Calculations on ZnBaSb2 [No. 11] with PBEsol yield a mean atomic volume of 29.0 A^3/atom.

With r2SCAN, we obtain for TlK3F4 [No. 139] a mean atomic volume of 19.7 A^3/atom.

Calculations on H2B2P2O7 [No. 15] with r2SCAN yield a mean atomic volume of 10.6 A^3/atom.

Calculations on K2Pd2In [P21/m] with r2SCAN yield a mean atomic volume of 38.2 A^3/atom.

Calculations on Pt3CaB2 [No. 191] with r2SCAN yield a mean atomic volume of 14.0 A^3/atom.

Calculations on MoV2O8 [No. 1] with r2SCAN yield a mean atomic volume of 13.2 A^3/atom. Measurements on MoV2O8 (Cmm2) find a volume of 13.18 Å³/atom (diffraction).

With r2SCAN+rVV10, we obtain for Cs2TiOF4 [Pna21] a mean atomic volume of 18.6 A^3/atom.

With r2SCAN, we obtain for Ti3Sc2CN4 [No. 166] a mean atomic volume of 10.4 A^3/atom.

Calculations on BAsS4 [No. 82] with r2SCAN yield a mean atomic volume of 20.6 A^3/atom.

With r2SCAN+rVV10, we obtain for Pa2Sb3Te [P4mm] a mean atomic volume of 28.0 A^3/atom.

Calculations on LiI3 [No. 132] with r2SCAN+D4 yield a mean atomic volume of 47.0 A^3/atom.

With r2SCAN+rVV10, we obtain for Bi2O6C4 [No. 12] a mean atomic volume of 12.7 A^3/atom.

Calculations on Ag2S [Pca21] with r2SCAN yield a mean atomic volume of 20.9 A^3/atom. As measured, Ag2S (P21/c) has a volume of 18.93 Å³/atom (diffraction).

Calculations on Al2LuLi [No. 216] with r2SCAN yield a mean atomic volume of 17.9 A^3/atom.

With r2SCAN+rVV10, we obtain for Nb4NiP [I422] a mean atomic volume of 15.5 A^3/atom.

Calculations on BiCa2TlS4 [No. 65] with r2SCAN+rVV10 yield a mean atomic volume of 24.8 A^3/atom.

With PBEsol, we obtain for sodium metatantalate [No. 161] a mean atomic volume of 11.9 A^3/atom. As measured, NaTaO3 (Pnma) has a volume of 12.54 Å³/atom (diffraction).

Calculations on Na2Ge3P3 [C2/m] with r2SCAN+rVV10 yield a mean atomic volume of 22.2 A^3/atom.

Calculations on Pt2Ge6Ir2S7 [Cmc21] with r2SCAN yield a mean atomic volume of 17.8 A^3/atom.

With r2SCAN, we obtain for Ca3CuH8 [P4/mmm] a mean atomic volume of 10.3 A^3/atom.

With HSE06, we obtain for GaCuSeS [No. 25] a mean atomic volume of 20.4 A^3/atom.

With r2SCAN, we obtain for Ti3O4F4 [Pm] a mean atomic volume of 13.3 A^3/atom.

Calculations on silicon oxide phosphate [No. 148] with r2SCAN yield a mean atomic volume of 12.0 A^3/atom.

Calculations on Mg5Ga2Sn [P4/mmm] with r2SCAN yield a mean atomic volume of 20.4 A^3/atom.